At the DFT (PBEsol) level, YGaAl3N5 [#44] ((100)-plane biaxial strain: +1.5%) shows a total (electronic + ionic) dielectric constant of 11.1.
According to DFT (PBEsol), RbYIn2Br6 [R3] has a total (electronic + ionic) dielectric constant of 10.8.
At the DFT (PBEsol) level, Lu2C3N6 [#155] shows a total (electronic + ionic) dielectric constant of 8.9.
At the DFT (r2SCAN) level, BaCa2Pb3S6 [#12] shows a total (electronic + ionic) dielectric constant of 34.2.
According to N12, KB2NbO6 [R-3] has a total (electronic + ionic) dielectric constant of 12.6.
According to DFT (r2SCAN), scheelite-type ScVO4 [I41/a] (+0.75% biaxial strain in the (001) plane) has a total (electronic + ionic) dielectric constant of 22.8.
At the DFT (PBEsol) level, BeZn4S4Se [#160] shows a total (electronic + ionic) dielectric constant of 9.0.
At the DFT (PBEsol) level, AgMgBO3 [#2] shows a total (electronic + ionic) dielectric constant of 8.6.
In the lab, Ba2LaNbO6 (C2/m) shows a static permittivity of 45 (Hakki-Coleman resonator). According to DFT (PBEsol), Ba2LaNbO6 [#87] has a total (electronic + ionic) dielectric constant of 59.3.
At the DFT (r2SCAN) level, RbAuSeSO8 [#1] shows a total (electronic + ionic) dielectric constant of 6.4.
According to DFT (PBEsol), K4SiGeP4 [#23] ([001] axis strained uniaxially by -2%) has a total (electronic + ionic) dielectric constant of 10.9.
According to DFT (r2SCAN), disodium cyanamide (Na2CN2) [#12] has a total (electronic + ionic) dielectric constant of 6.1.